Simulation summary

- ScCd3AlO6 [R3m, No. 160], under 16 GPa: DFT-PBEsol cell volume per atom 12.0 Å³/atom
- rhombohedral LaAlO3 [R-3c, No. 167], uniaxially strained by +1.6% along [0001]: DFT (r2SCAN) cell volume per atom 11.0 Å³/atom; vs lab value: unstrained LaAlO3 (R-3c): volume = 11.05 Å³/atom (diffraction)
- h-BN, uniaxially strained by -1.5% along [1-100]: GFN1-xTB (tight binding) cell volume per atom 9.2 Å³/atom; vs lab value: unstrained BN (P63/mmc): volume = 9.04 Å³/atom (diffraction)
- D022 TaNi3 [I4/mmm, No. 139], under biaxial strain of -2.4% in the (100) plane: DFT (r2SCAN) cell volume per atom 11.8 Å³/atom; vs lab value: unstrained TaNi3 (I4/mmm): volume = 12.26 Å³/atom (diffraction)
- Sc5AgS8 [F-43m, No. 216]: DFT-PBEsol cell volume per atom 21.3 Å³/atom
- TiSi2C3 [P3m1]: rSCAN cell volume per atom 11.2 Å³/atom
- LiAg2NbS4 [P-42m]: hybrid DFT (HSE06) cell volume per atom 28.3 Å³/atom
- Hg3ZnS4 [I-42m]: DFT (r2SCAN) cell volume per atom 24.2 Å³/atom
- MgCd2Zn3Se6 [P3m1, No. 156]: hybrid DFT (HSE06) cell volume per atom 25.6 Å³/atom
- TeSe2 [R-3m, No. 166]: vdW-DF3-opt2 cell volume per atom 27.9 Å³/atom
- YBiCu2O4 [P-3m1], 1 + 1 superlattice: WC cell volume per atom 16.1 Å³/atom
- BaHfP2O8 [C2/m, No. 12]: DFT-PBEsol cell volume per atom 14.8 Å³/atom
- Pb3ZnSTe2Se [Pm, No. 6]: DFT (r2SCAN) cell volume per atom 31.4 Å³/atom
- Pb2CdSeS2 [C2/c, No. 15]: SevenNet-0 (machine-learned potential) cell volume per atom 26.0 Å³/atom
- TaC [Cmcm]: MS0 cell volume per atom 12.1 Å³/atom; vs lab value: TaC (Fm-3m): volume = 11.04 Å³/atom (diffraction)
- PtAu2 [C2/m], -1.2% uniaxial strain along [100]: CHGNet 0.3.0 (machine-learned potential) cell volume per atom 17.3 Å³/atom
- Y4Te3Se4 [C2/m, No. 12]: DFT-PBEsol cell volume per atom 28.7 Å³/atom
- Cs2TiF4Cl2 [C2/m], at 2 GPa: PET-OMat-S (machine-learned potential) cell volume per atom 22.2 Å³/atom
- BaSrAu4 [Immm, No. 71]: hybrid DFT (HSE06) cell volume per atom 27.5 Å³/atom
- InGaNAs [Pmc2_1, No. 26]: hybrid DFT (HSE06) cell volume per atom 18.6 Å³/atom
- GaAlPAs [R3m, No. 160], uniaxially strained by -1% along [0001]: rSCAN cell volume per atom 21.6 Å³/atom
- In5Al2P4As3 [R3m], +2.4% biaxial strain in the (0001) plane: hybrid DFT (HSE06) cell volume per atom 26.1 Å³/atom
- Zr3TaCN3 [Amm2]: r²SCAN+SOC cell volume per atom 11.9 Å³/atom
- HgAt2 [P4_2/nmc, No. 137]: r²SCAN+D3(BJ) cell volume per atom 43.8 Å³/atom